DFT results

| crystal | symmetry | system | method | remark | result | measured |
|---|---|---|---|---|---|---|
| Gd2LuScO6 | P2_1/c | - | HSE06 | - | maximum atom-resolved spin moment 6.866 μB | - |
| ZnCdCr4S8 | F-43m | - | PBE | - | maximum atom-resolved spin moment 2.909 μB; enthalpy of mixing ΔH_mix from the Fd-3m end members ZnCr2S4 and CdCr2S4 7.096 meV per atom | - |
| Nb4MnC2S4 | P2/m | - | HSE06 | - | maximum atom-resolved spin moment 3.994 μB | - |
| CdFeBr4 | - | sheet | LDA | - | maximum atom-resolved spin moment 3.463 μB | - |
| MoSeTe | - | neutral Mo-on-Se antisite in a sheet, 36-atom cell | PBEsol | doubtful | maximum atom-resolved spin moment 1.138 μB | - |
| Na6MnTe4 | P6_3mc | - | PBEsol | - | maximum atom-resolved spin moment 3.990 μB | - |
| MnSO4 | Cmcm | - | PBE+U | - | maximum atom-resolved spin moment 4.571 μB | ordered moment 4.8 μB (for Mn, at 4.2 K, by neutron diffraction, on a polycrystal) |
| ordered V2CoNiSi0.5Ge1.5 | Fmm2 | - | PBE | - | maximum atom-resolved spin moment 0.553 μB; enthalpy of mixing ΔH_mix from the P-4m2 end members V2CoNiSi2 and V2CoNiGe2 -0.406 meV per atom | - |
| CdMn3Se4 | P3m1 | at a (0001) biaxial strain of +2.4% | SCAN | - | maximum atom-resolved spin moment 4.505 μB | - |
| TbLaTe6 | Amm2 | atomically thin sheet, thickness 1 layer | PBE+D3(BJ) | not the ground state | maximum atom-resolved spin moment 5.849 μB | - |
| CrBr2 | C2/m | - | r2SCAN+rVV10 | not the ground state | maximum atom-resolved spin moment 3.553 μB | - |
| MnS | R-3m | - | PBEsol+U | - | maximum atom-resolved spin moment 4.427 μB | MnS (α, Fm-3m): ordered moment 5 μB (for Mn, low temperature, neutron diffraction) |
| (001)-oriented rutile-type VF2 surface | - | t_film = 4.9 Å | PBE+U | - | maximum atom-resolved spin moment 2.788 μB | - |
| γ-HMnO2 | P2_1/c | - | PBEsol | - | maximum atom-resolved spin moment 2.987 μB | - |
| EuCd2As2 | P-3m1 | - | r2SCAN | - | maximum atom-resolved spin moment 6.834 μB | - |
| VOCl | Pmmn | atomically thin sheet, 2-layer-thick film | r2SCAN+D3(BJ) | - | maximum atom-resolved spin moment 1.876 μB | - |
| (100)-oriented YMnSi surface | P4/nmm | t_film = 3.9 Å | PBEsol | - | maximum atom-resolved spin moment 1.986 μB | - |
| (010)-oriented CrF2 surface | P2_1/c | t_film = 9.3 Å | PBEsol+U | - | maximum atom-resolved spin moment 3.753 μB | - |
| CrVO4-type PVO4 | Cmcm | - | LDA+U | not the ground state | maximum atom-resolved spin moment 1.900 μB | ordered moment 0.8 μB (for V, 2 K, neutron powder diffraction) |
| (001)-oriented EuTe surface | Fm-3m | t_film = 15.9 Å | revPBE | - | maximum atom-resolved spin moment 7.033 μB | - |
| (110)-oriented CsCl-type GdCd surface | - | t_film = 21.0 Å | r2SCAN | - | maximum atom-resolved spin moment 7.413 μB | - |
| YOI | - | Cl_O in a sheet, substituted fraction x = 1/8 | PBEsol | - | maximum atom-resolved spin moment 0.099 μB | - |
| MnBr2 | C2/m | - | rVV10 | doubtful: it relaxed to a cell whose proportions differ from the given one's by over 8% | maximum atom-resolved spin moment 4.381 μB | MnBr2 (trigonal, P-3m1): ordered moment 5 μB (for Mn, 1.35 K) |
| (001)-oriented BaFe2Se3 surface | Pnma | t_film = 4.5 Å | PBE | not the ground state | maximum atom-resolved spin moment 3.363 μB | - |